Simulation summary

Crystal & Space group & Case & observed & Theory & Remark & Result \\
\hline
tantalum ruthenium boride Ta$_{3}$Ru$_{5}$B$_{2}$ & P4/mbm & ε = -3.6% along [110], all other strain components zero & - & PBE & - & density of states within about 0.4 eV of the Fermi energy 0.268 states/eV per atom; E$_{strain}$ 29.06 meV/atom; uniaxial normal stress (compression negative) -19.84 GPa \\
Nb$_{2}$Ta$_{2}$SSe$_{7}$ & - & free-standing 2D crystal & - & r2SCAN & - & computed band-gap energy 0.00 eV \\
hafnium titanium platinum selenide HfTiPtSe$_{6}$ & P3m1 & +1.5% equibiaxial strain in (0001) & - & PBE+D3(BJ) & - & out-of-plane strain normal to (0001) -1.058 % \\
LaPd2As2 & I4/mmm & -2% biaxial strain in the (001) plane & - & PBE & without LO-TO splitting & highest optical phonon frequency at Γ 221 cm^-1 \\
intermetallic NiMn & Amm2 & P = 15 GPa & NiMn (P4/mmm) at ambient pressure: volume = 11.89 Å³/atom (diffraction) & rev-vdW-DF2 & - & volume 10.1 Å³/atom \\
Ni2Zn3Si & Fd-3m & at 3 GPa & - & MACE-MPA-0 (machine-learned potential) & - & volume 12.6 Å³/atom \\
ordered GeS$_{0.75}$Se$_{1.25}$ & C2 & -2% equibiaxial strain in (001) & - & optB88-vdW & - & electron band mass 0.52 m₀ \\
MgZnHf2O6 & R3 & -0.8% biaxial strain in the (0001) plane & - & PBEsol & - & electron band mass 0.42 m₀ \\
magnesium zirconium tin oxide Mg$_{2}$ZrSnO$_{6}$ & P4/mmm & - & - & PBE & - & heat of formation -2.01 eV atom⁻¹ \\
lanthanum yttrium lutetium oxide La$_{2}$YLuO$_{6}$ & Pm & +0.8% equibiaxial strain in (100) & - & PET-OMat-S (machine-learned potential) & - & E$_{strain}$ 1.231 meV/atom; ⟨σ$_{∥}$⟩ (tension positive) 1.668 GPa \\
ordered W$_{0.5}$Mo$_{0.5}$Te$_{2}$ & - & free-standing 2D crystal, uniaxial ΔL/L$_{0}$ = -0.75% along the in-plane direction orthogonal to a shortest lattice vector & - & PBEsol & - & a 3.499 Å; unit cell dimension b 6.007 Å; average nearest-neighbor distance 2.703 Å; vertical height h between the lowest and highest atoms 3.622 Å; shortest W–neighbor distance in the first coordination shell 2.704 Å; distance from W to its farthest first-shell neighbor 2.711 Å \\
silver aluminum telluride & Pm & - & - & PBEsol & - & shortest Te–neighbor distance in the first coordination shell 2.725 Å; distance from Te to its farthest first-shell neighbor 2.834 Å \\
cadmium chloride & R$\bar{3}$m & -1% equibiaxial strain in (0001) & unstrained CdCl2 (R-3m): band gap = 6.4 eV (single crystal, near-normal-incidence reflectance) & LDA & - & computed min. direct gap 3.344 eV \\
tungsten tantalum silicide WTaSi$_{2}$ & P$\bar{6}$m2 & - & - & LDA & without LO-TO splitting & highest optical phonon frequency at Γ 432 cm^-1 \\
intermetallic Fe$_{7}$PtPd$_{6}$ & P4/mmm & +1.5% equibiaxial strain in (001), other strain components zero & - & SevenNet-l3i5 (machine-learned potential) & - & E$_{strain}$ 6.090 meV/atom; ⟨σ$_{∥}$⟩ (tension positive) 4.617 GPa \\
tungsten rhenium sulfide WReS$_{4}$ & P$\bar{6}$m2 & - & - & PET-OMat-S (machine-learned potential) & doubtful: it includes the strain energy of another functional's geometry & heat of formation -0.54 eV atom⁻¹ \\
B$_{3}$Al$_{2}$Sb$_{5}$ & C2 & - & - & MACE-MPA-0 (machine-learned potential) & - & θ$_{D}$ from the mean sound velocity 288.7 K \\
15R-zinc sulphide & - & [11$\bar{2}$0], [1$\bar{1}$00] shear strain component = +4.5% & unstrained ZnS (phase not stated): hole mass = 0.59 m_e & PBEsol & - & reciprocal of the direction-averaged inverse hole effective mass 0.423 m₀; E$_{strain}$ 4.111 meV/atom; τ$_{shear}$ 1.513 GPa \\
Fe2Co3Ni & P3m1 & +1.5% biaxial strain in the (11-20) plane & - & PBE & - & out-of-plane strain normal to (11$\bar{2}$0) -1.260 % \\
aluminum indium gallium nitride Al$_{3}$InGa$_{2}$N$_{6}$ & P3m1 & - & - & PET-OMAD-S (machine-learned potential) & - & heat of formation -0.90 eV atom⁻¹ \\
LiNbO3-type zinc metagermanate & R3c & - & - & PBE & - & density 6.202 g cm⁻³; average nearest-neighbor distance 1.920 Å; a 5.096 Å; c 13.28 Å; average Ge-site bond length (6 nearest neighbors) 1.946 Å \\
boron nitride & P$\bar{6}$m2 & [1$\bar{1}$00], [0001] shear strain component = +2.25% & - & vdW-DF-cx & doubtful: differences from other cells or methods may come from unequal k-meshes, smearings or other settings & frequency of the lowest Γ-point optical mode (negative values denote imaginary frequencies) 58.23 cm^-1 \\
α-gallium arsenate & P3$_{1}$21 & -1.5% equibiaxial strain in (11$\bar{2}$0) & - & LDA & doubtful & reciprocal of the direction-averaged inverse hole effective mass 6.801 m₀ \\
intermetallic Fe$_{3}$PtNi$_{8}$ & Pmmm & -1.5% equibiaxial strain in (100) & - & PBEsol & - & magnetic moment 1.17 Bohr magnetons per atom \\
PbSe & Cmcm & at 3 GPa & PbSe (Fm-3m) at ambient pressure: density = 8.1 g/cm³ (300 K) & rev-vdW-DF2 & - & a 4.188 Å; unit cell dimension b 11.58 Å; c 4.421 Å; density 8.865 g cm⁻³; average nearest-neighbor distance 2.827 Å; shortest Se–neighbor distance in the first coordination shell 2.827 Å \\
titanium orthosilicate & P2 & - & - & PBEsol & doubtful & reciprocal of the direction-averaged inverse hole effective mass 2.054 m₀ \\
TaWSe$_{2}$Te$_{2}$ & P3m1 & P = 4 GPa & - & LDA & - & density of states within about 0.2 eV of the Fermi energy 0.568 states/eV per atom \\
BaCrSb2 & I4/mmm & -2.25% uniaxial strain along [001] & - & PBEsol & - & average lateral strain 0.862 % \\
BiSb$_{5}$Te$_{9}$ & - & free-standing 2D crystal & - & PBE & - & VBM depth below vacuum 5.07 eV \\
AlIn$_{2}$As$_{2}$Sb & I$\bar{4}$m2 & - & - & PBE & - & a 4.371 Å; c 18.51 Å; density 4.961 g cm⁻³; average nearest-neighbor distance 2.635 Å \\
ordered Si$_{0.5}$Ge$_{0.5}$ & Cm & -0.8% equibiaxial strain in (001) & - & CHGNet 0.3.0 (machine-learned potential) & - & volume 21.9 Å³/atom \\
platinum monogermanide & F$\bar{4}$3m & - & PtGe (Pnma): formation enthalpy = -91 kJ/mol, or -0.47 eV per atom (by direct synthesis calorimetry) & PBEsol & - & heat of formation -0.12 eV atom⁻¹ \\